Simulation summary

## K2TaNbTe4 [No. 187]
r2SCAN+rVV10 results
ΔH_f: -0.73 eV/atom

## Cu4Se3 [No. 176]
DFT (r2SCAN) results
ΔH_f: -0.16 eV/atom

## ZrTe2 [No. 186]
r2SCAN+rVV10 results
ΔH_f: -1.05 eV/atom
measured: ZrTe2 (P-3m1): formation enthalpy -294.1 kJ/mol (powder, 298.15 K, fluorine combustion calorimetry)

## Hf2O3S [No. 54]
DFT (r2SCAN) results
ΔH_f: -3.24 eV/atom